Computed values

Calculations on tetragonal Fe2Si2Y (I4/mmm, no. 139) with DFT (PBEsol) yield a volume per atom of 14.5 A^3/atom.

With r2SCAN meta-GGA, we obtain for tetragonal HfNbSi2Y2 (P-4m2, no. 115) (at the lattice parameters of Y2TaNbSi2) an intrinsic resistivity at 300 K of 65.3 μΩ-cm.

With r2SCAN meta-GGA, we obtain for K2Li2SeTe (P4mm) (-1.2% uniaxial strain along [110]) a mean ε_trans of 0.267 %.

Calculations on trigonal Ca3S2Te (P-3m1, no. 164) with PET-OMat-S (machine-learned potential) yield a bulk elastic modulus of 49 GPa.

With DFT (PBEsol), we obtain for rhombohedral rubidium hexafluororuthenate(V) (R-3m, no. 166) a highest spin magnetic moment among all atomic sites of 1.723 μB.

With vdW-DF-cx, we obtain for tetragonal HfTiZn (P4/nmm, no. 129) (remark: doubtful: it includes the strain energy of another functional's geometry) an E_f of -0.01 eV per atom.

Calculations on trigonal AlGeSb (P-3m1, no. 164) with HSE12s+SOC yield a volume per atom of 27.6 A^3/atom.

With DFT-LDA, we obtain for TiMnSb (P4/nmm) (remark: without LO-TO splitting) a highest Γ-point phonon frequency of 313 1/cm.

Calculations on rock salt aluminum nitride ((001)-plane biaxial strain: -3.6%) with r2SCAN meta-GGA yield a calculated density of 4.315 g/cm³, an average nearest-neighbour interatomic distance of 1.946 Å, a minimum distance from N to its nearest neighbors of 1.946 Å, a longest N bond length in the first coordination shell of 2.082 Å and a strain perpendicular to the (001) plane of 3.132 %. Experimentally, unstrained AlN (P63mc) has a density of 3.25 g/cm³ (ceramic).

Calculations on tetragonal CdKO2Rb (I4mm, no. 107) with r2SCAN meta-GGA yield a minimum optical phonon frequency ω_min at the Γ point (imaginary modes negative) of 62.83 1/cm, a mean κ_lat (T = 300 K) of 1.728 W m⁻¹ K⁻¹, a phonon thermal conductivity perpendicular to the c-axis at 300 K of 1.562 W m⁻¹ K⁻¹, a lattice thermal conductivity parallel to c (300 K) of 2.061 W m⁻¹ K⁻¹ and an isotropic average of the lattice thermal conductivity tensor at 300 K in the absence of isotopic disorder of 1.736 W m⁻¹ K⁻¹.

With r²SCAN+D3(BJ)-ATM, we obtain for cubic Ba2O6SrW (Fm-3m, no. 225) a static dielectric constant κ of 80.1.

Calculations on BaB2SiO6 (R-3) with WC yield a calculated minimum vertical band gap of 4.806 eV.

With vdW-DF2, we obtain for KNaAsH (P3m1) a m_h* (harmonic average over directions) of 0.872 m_0, a Hill shear modulus of 7.08 GPa, a Young's modulus (Voigt–Reuss–Hill average) of 18.46 GPa, a second-order elastic constant C11 of 37.99 GPa and a second-order elastic constant C12 of 14.47 GPa.

With HSE06 hybrid DFT, we obtain for tetragonal AuInPd2 (P4mm, no. 99) a calculated band-gap energy of 0.00 eV.

Calculations on Al2STe2 (Imm2) (on the lattice of Ga2STe2) with r2SCAN meta-GGA (remark: doubtful: two programs disagree under PBEsol) yield an average nearest-neighbour interatomic distance of 2.374 Å and an average distance from the Al site to its first coordination shell of 2.194 Å.

With SG4, we obtain for trigonal Cd7Se8Zn (P3m1, no. 156) an electron band mass of 0.06 m_0.

Calculations on cubic AlCuNiTa (F-43m, no. 216) with MACE-MPA-0 (machine-learned potential) yield an E_f of -0.28 eV per atom.

With PET-OMAD-S (machine-learned potential), we obtain for hexagonal LiTe2V (P63/mmc, no. 194) ((0001)-plane biaxial strain: +2%, cell clamped out of plane) an energy relative to the unstrained structure of 7.174 meV/atom and an average in-plane normal stress (+ tensile, − compressive) of 2.662 GPa.

With r2SCAN meta-GGA, we obtain for rhombohedral Al3As2InP2 (R3m, no. 160) ((0001)-plane biaxial strain: +1%) a volume per atom of 23.3 A^3/atom.

Calculations on SrSc2O4 (Ama2) with SevenNet-0 (machine-learned potential) (remark: without LO-TO splitting) yield a highest Γ-point phonon frequency of 711 1/cm.

Calculations on tetragonal CoGaMnW (I4/mmm, no. 139) with HSE06 hybrid DFT yield a volume per atom of 12.4 A^3/atom.

With MS2, we obtain for monoclinic Au2ClCsHRb3 (Pm, no. 6) (remark: doubtful: it includes the strain energy of another functional's geometry) an E_f of -0.58 eV per atom.

Calculations on tetragonal Ba4BiBrTe2 (I4/mmm, no. 139) with HSE06 hybrid DFT yield a minimum optical phonon frequency ω_min at the Γ point (imaginary modes negative) of 40.41 1/cm.

Calculations on HfZrSi4C6 (Cm) with HSE06 hybrid DFT yield a calculated minimum vertical band gap of 1.169 eV.

Calculations on chalcopyrite silver thiogallate (I-42d, no. 122) (+2.4% strain applied along the [110] axis) with HSE06 hybrid DFT yield a volume per atom of 21.9 A^3/atom. Experimentally, unstrained AgGaS2 (I-42d) has a volume of 21.15 Å³/atom (diffraction).

With HSE06 hybrid DFT, we obtain for Nb6MoW5 (Imm2) an E_f of -0.07 eV per atom.

Calculations on SiSSe (C2/m) (-1.5% biaxial strain in the (001) plane) with SevenNet-0+D3(BJ) (machine-learned potential) (remark: without LO-TO splitting) yield a highest Γ-point phonon frequency of 564 1/cm.

With MACE-MPA-0 (machine-learned potential), we obtain for monoclinic F4SbTl (C2, no. 5) ((001)-plane biaxial strain: -2%) a minimum optical phonon frequency ω_min at the Γ point (imaginary modes negative) of 29.82 1/cm.

Calculations on hexagonal AlAuHf (P-6m2, no. 187) with DFT (PBEsol) yield a N(E) within ~0.2 eV of E_F of 0.508 states/eV per atom, a mean Fermi velocity ⟨v_F⟩ of 4.894 10⁵ m/s and a relative energy E_rel (reference: F-43m structure) of -46.14 meV/atom.

Calculations on rhombohedral AlNb2V3 (R-3m, no. 166) with PET-OMat-S (machine-learned potential) yield a volume per atom of 15.4 A^3/atom.

Calculations on CuAl2-type NiTa2 with PBEsol+DMFT yield a largest persistent d-electron local moment in the paramagnet of 0.044 μB, a largest instantaneous d-electron local moment of 1.083 μB and a mass enhancement factor of 1.052.

Calculations on tetragonal Cd4Se5Zn (I-4m2, no. 119) with DFT (PBEsol) yield a Debye temperature from elastic constants of 195.8 K.